1. Sr2SnI6 (R-3m): PET-OMAD-S+D3(BJ) (machine-learned potential) lowest q = 0 optical phonon frequency ν_opt (minus sign if imaginary) 18.35 cm⁻¹
2. tetragonal ordered TiAuAl0.5In0.5 (P-4m2): DFT (LDA) (remark: doubtful) m_h* (harmonic average over directions) 0.997 m_0
3. SrZn2Sn2 (P21/m): PET-OMat-S (machine-learned potential) enthalpy of formation -0.4 eV atom⁻¹
4. hexagonal Mn2Co3Si (P63/mmc), using the Ti2Co3Si cell parameters: DFT-PBEsol polycrystalline shear wave velocity 2.921 km/s, elastic-constant Debye temperature T_D 425.9 K
5. PbGe3Te4 (Pm): DFT-PBEsol enthalpy of formation -0.1 eV atom⁻¹
6. MgTi2O4 (Cmcm): PET-OMAD-S (machine-learned potential) atomic volume 10 Å^3/atom
7. tetragonal Hf2RuNiBi2 (I-42d): LC-ωPBE lowest q = 0 optical phonon frequency ν_opt (minus sign if imaginary) 76.84 cm⁻¹
8. CoNb2O6 (P42/mnm): CHGNet 0.3.0 (machine-learned potential) lowest q = 0 optical phonon frequency ν_opt (minus sign if imaginary) -92.01 cm⁻¹
9. β-CsPbBr3: DFT-PBEsol atomic volume 39 Å^3/atom [expt.: CsPbBr3 (Pnma): volume = 39.83 Å³/atom (diffraction)]
10. tetragonal Mg3Sc4Al (P4/mmm): AM05 enthalpy of formation -0.1 eV atom⁻¹
11. monoclinic Ba4SiI4 (C2/m): PET-MAD-S 1.6 (machine-learned potential) bulk elastic modulus 10 GPa
12. Sc2CuGa3 (P3m1): hybrid DFT (HSE06) C33 154.1 GPa, C44 79.45 GPa, isotropic Poisson ratio (VRH) 0.190, longitudinal sound velocity v_l (polycrystalline) 5.681 km/s, polycrystalline shear wave velocity 3.513 km/s, elastic-constant Debye temperature T_D 445.1 K